PbZnTe2 (P3m1, trigonal), with the lattice vectors of PbCdTe2; DFT (PBEsol); calculated smallest direct gap: 1.145 eV
Hf2ZrTiO8 (Cmmm, orthorhombic), (010)-plane biaxial strain: +2.4%, cell clamped out of plane; HSEsol; calculated smallest direct gap: 4.055 eV
SnSi5 (I-4m2, tetragonal); PBE0@PBE; calculated smallest direct gap: 1.463 eV
LiF (Fm-3m), -0.8% uniaxial strain along [001]; GW (G0W0 from LDA); calculated smallest direct gap: 14.10 eV [experimental value: unstrained LiF (rock-salt, Fm-3m): band gap 14.0 eV (approximate)]
GeS (germanium monosulfide) (R3m, rhombohedral); rev-vdW-DF2; calculated smallest direct gap: 0.448 eV [experimental value: GeS (Pnma): smallest direct gap 1.59 eV (single crystal, 295 K, photoreflectance)]
MgCdGa4O8 (F-43m, cubic); PBEsol+D3; calculated smallest direct gap: 2.290 eV
wurtzite AlSb (P63mc), +1.5% biaxial strain in the (0001) plane, other dimensions held; PBE0; calculated smallest direct gap: 2.051 eV [experimental value: unstrained AlSb (F-43m): smallest direct gap 2.22 eV (300 K, optical)]
gamma-magnesium hydride; HSE06 hybrid DFT; calculated smallest direct gap: 4.892 eV
GaAlN2 (P3m1), +0.5% biaxial strain in the (0001) plane; PW91; calculated smallest direct gap: 2.858 eV
Y2Te3 (yttrium(III) telluride), ultrathin sheet; HSE06@PBE; calculated smallest direct gap: 2.749 eV
chalcopyrite AGSe (I-42d, tetragonal), [100] axis strained uniaxially by +1.6%; revTPSS; calculated smallest direct gap: 0.434 eV [experimental value: unstrained AgGaSe2 (I-42d): band gap 1.83 eV]
Zr3Si3N8 (P-6, hexagonal); optB88-vdW; calculated smallest direct gap: 2.176 eV